Computed values

rutile-type RuO2 / BEEF-vdW, with its ensemble's spread / formation enthalpy -1.0 eV/atom [expt.: formation enthalpy = -305 kJ/mol (tetragonal, 298 K)]
MoSi2-type Hf2Cu in I4/mmm / PET-OMATPES (a learned potential that was trained on r2SCAN), at its own relaxed structure and not DFT's / cell volume per atom 18 Å3/atom [expt.: volume = 18.64 Å³/atom (diffraction)]